formula; space group; case; method; result; experiment
ordered MoS0.25Se1.75; Cm; at a pressure of 3 GPa; PBE+D3(BJ); "cell parameter a 25.21 angstrom; lattice constant b 3.230 angstrom; c-axis lattice parameter 5.592 angstrom; theoretical density 7.244 g/cm3; mean nearest-neighbor separation 2.483 angstrom; shortest center-to-vertex distance in the S coordination polyhedron 2.393 angstrom"; -
rock-salt HfN; Fm-3m; at a pressure of 1.5 GPa; PBE; "cell parameter a 4.535 angstrom; theoretical density 13.71 g/cm3; mean nearest-neighbor separation 2.268 angstrom; shortest center-to-vertex distance in the N coordination polyhedron 2.268 angstrom; maximum first-shell bond length around nitrogen 2.268 angstrom; ΔV/V_0 -0.555 %"; HfN (Fm-3m) at ambient pressure: a = 4.525 Å, density 14 g/cm³ (theoretical density)
Fe4Co3Ni; P4/mmm; -; PBE; "cell parameter a 4.028 angstrom; c-axis lattice parameter 5.676 angstrom; theoretical density 8.275 g/cm3; mean nearest-neighbor separation 2.460 angstrom; shortest center-to-vertex distance in the Ni coordination polyhedron 2.470 angstrom; maximum first-shell bond length around nickel 2.470 angstrom"; -
ZrHf2C2Si; P3m1; -; PBEsol; "cell parameter a 3.283 angstrom; c-axis lattice parameter 9.276 angstrom; theoretical density 9.594 g/cm3; mean nearest-neighbor separation 2.352 angstrom; shortest center-to-vertex distance in the Hf coordination polyhedron 2.234 angstrom; maximum first-shell bond length around hafnium 2.338 angstrom"; -